Ga2AlN3 (space group P3m1), biaxially strained by -1% in the (0001) plane by DFT-HSE06 → calculated band gap Eg 3.9 eV; vs experiment: Ga2AlN3 (alloy, P63mc): band gap 4.09 eV (film, photoluminescence peak)